GGA-PBEsol predicts that MnFeCo3Pt3 intermetallic in P4mm has a DOS within ~0.2 eV of EF of 1.105 states/eV per atom, an electron spin polarization in an energy window around EF of -7.47 % and a largest atomic spin magnetic moment of 2.960 μ_B.
LDA (VWN) predicts that Mn2Co4GeSb in R-3m has a DOS within ~0.2 eV of EF of 0.608 states/eV per atom, an electron spin polarization in an energy window around EF of -16.40 % and a largest atomic spin magnetic moment of 2.996 μ_B.
In experiments on unstrained CaFe2As2 (I4/mmm), the ordered moment is 0.8 μB (for Fe). SCAN predicts that CaFe2As2 in I4/mmm (on the lattice of BaFe2As2) has a DOS within ~0.2 eV of EF of 0.535 states/eV per atom, an electron spin polarization in an energy window around EF of -20.69 % and a largest atomic spin magnetic moment of 3.003 μ_B.
SCAN gives the titanium tin sulfide TiSnS4 in C2/m (at the lattice parameters of HfSnS4) a DOS within ~0.2 eV of EF of 0.111 states/eV per atom.
r2SCAN+D3(BJ) predicts that CuSb2GaS5 in P3m1 has a DOS within ~0.2 eV of EF of 0.168 states/eV per atom.
GGA-PBE predicts that the niobium chromium carbide NbCrC in P3m1 has a DOS within ~0.2 eV of EF of 0.494 states/eV per atom and a mean magnitude of the group velocity on the Fermi surface of 3.666 10⁵ m/s.
rev-vdW-DF2 predicts that FeNi2 intermetallic in I4/mmm has a DOS within ~0.2 eV of EF of 0.855 states/eV per atom, a mean magnitude of the group velocity on the Fermi surface of 3.488 10⁵ m/s, an electron spin polarization in an energy window around EF of -54.10 % and a largest atomic spin magnetic moment of 2.547 μ_B.
rev-vdW-DF2 gives MoRu in P-6m2 (at 7.5 GPa) a DOS within ~0.2 eV of EF of 0.901 states/eV per atom and a mean magnitude of the group velocity on the Fermi surface of 5.182 10⁵ m/s.
In the lab, Mg (A3, P63/mmc) shows a shear modulus of 17.3 GPa (298 K). In the lab, Mg (P63/mmc) shows a Young's modulus of 44.6 GPa (single crystal, Hill average of measured single-crystal constants). r2SCAN+D4 predicts that fcc Mg has a DOS within ~0.2 eV of EF of 0.438 states/eV per atom, a mean magnitude of the group velocity on the Fermi surface of 11.53 10⁵ m/s, a polycrystalline shear modulus in the Voigt-Reuss-Hill approximation of 16.16 GPa, a Hill Young's modulus EH of 42.66 GPa, an elastic constant C11 of 47.79 GPa and an elastic constant C12 of 35.27 GPa.
r2SCAN+D4 gives AuBiH4 in Cmmm (at 6 GPa) a DOS within ~0.2 eV of EF of 0.197 states/eV per atom.
DFT-LDA predicts that Ti4InAlN2 in P-6m2 (+2.4% biaxial strain in the (11-20) plane, other dimensions held) has a DOS within ~0.2 eV of EF of 0.518 states/eV per atom.
In the lab, TaSe2 (P63/mmc) shows a plasma energy of 0.746 eV (single crystal, along c, polarised reflectivity). PBE+D3(BJ) predicts that the tantalum selenide TaSe2 in P63/mmc has a DOS within ~0.2 eV of EF of 0.814 states/eV per atom, an isotropically averaged Drude plasma energy of 2.826 eV, a basal-plane Drude plasma energy ħω_p of 3.341 eV, an ωp ∥ c of 1.281 eV, a direction-averaged resistivity scaling figure of merit (ρ0λ) of 17.39 10⁻¹⁶ Ω m² and a basal-plane resistivity scaling figure of merit (ρ0λ) of 12.41 10⁻¹⁶ Ω m².
WC predicts that ordered Ge0.75Sn0.25 in P-4m2 (biaxially strained by -1% in the (100) plane) has a DOS within ~0.2 eV of EF of 0.064 states/eV per atom.
GGA-PBEsol gives the erbium scandium carbide ErScC4 in Pmmm a DOS within ~0.2 eV of EF of 0.950 states/eV per atom, an electron spin polarization in an energy window around EF of -77.87 % and a largest atomic spin magnetic moment of 2.383 μ_B.
RPBE predicts that B2 TiRu in Pm-3m has a DOS within ~0.2 eV of EF of 0.257 states/eV per atom and a mean magnitude of the group velocity on the Fermi surface of 6.884 10⁵ m/s.
GGA-PBEsol predicts that Si7C in P-43m (-4.5% (001) biaxial strain, out-of-plane dimension fixed) has a DOS within ~0.2 eV of EF of 0.115 states/eV per atom, a strain energy per atom of 61.20 meV/atom and a mean biaxial stress (tension positive) of -13.79 GPa.